According to rVV10, C<sub>5</sub>H<sub>5</sub>Cl<sub>3</sub>GaN (space group No. 14) has a theoretical energy gap of 4.0 eV. According to optB88-vdW, Ca3WO6 (space group P21/c) (+1.5% biaxial strain in the (100) plane) has a theoretical energy gap of 3.2 eV. Experimentally, unstrained Ca3WO6 (P21/c) has a band gap of 3.6 eV (powder, diffuse reflectance). According to HSE06 hybrid DFT, ZrMoGaC (space group No. 156) has a theoretical energy gap of 0.0 eV. According to HSE06 hybrid DFT, Be<sub>2</sub>Zn<sub>5</sub>Se<sub>2</sub>Te<sub>5</sub> (space group No. 160) has a theoretical energy gap of 2.0 eV. At the PBEsol+DMFT level, ScNb<sub>2</sub>O<sub>6</sub> (space group No. 4) shows a theoretical energy gap of 0.0 eV. According to r2SCAN meta-GGA, CoPt<sub>7</sub> (space group No. 225) (+2% biaxial strain in the (001) plane, other dimensions held) has a theoretical energy gap of 0.0 eV. According to LAK, In2AlP2As (space group P3m1) (-0.8% biaxial strain in the (0001) plane) has a theoretical energy gap of 1.5 eV. According to HSE06 hybrid DFT, MnInSi (space group No. 62) (on the lattice of MnAlSi) has a theoretical energy gap of 1.5 eV. At the rVV10 level, Sn<sub>2</sub>Te<sub>3</sub> (space group No. 166) (+3% biaxial strain in the (0001) plane) shows a theoretical energy gap of 0.0 eV. At the BEEF-vdW level, Nb<sub>3</sub>Ta<sub>7</sub> (space group No. 12) shows a theoretical energy gap of 0.0 eV. According to r2SCAN0, Sr<sub>2</sub>LaNbO<sub>6</sub> (space group No. 12) has a theoretical energy gap of 5.8 eV. At the DFT-LDA level, Sr3Zn (space group P4/mmm) shows a theoretical energy gap of 0.0 eV. At the r2SCAN+rVV10 level, Zr<sub>4</sub>C<sub>2</sub>PSe (space group No. 187) (on the lattice of Ti4C2PSe) shows a theoretical energy gap of 0.0 eV. At the PBEsol+SOC level, B2 NiMn (space group Pm-3m) (+2% uniaxial strain along [001]) shows a theoretical energy gap of 0.0 eV. Measurements on unstrained NiMn (L1_0, P4/mmm) find a band gap of 0 eV (a metal, no gap). According to HISS, TiV<sub>2</sub>Mn (space group No. 225) has a theoretical energy gap of 0.0 eV. At the PBEsol+SOC level, Hf5Os4Co (space group P4/mmm) shows a theoretical energy gap of 0.0 eV.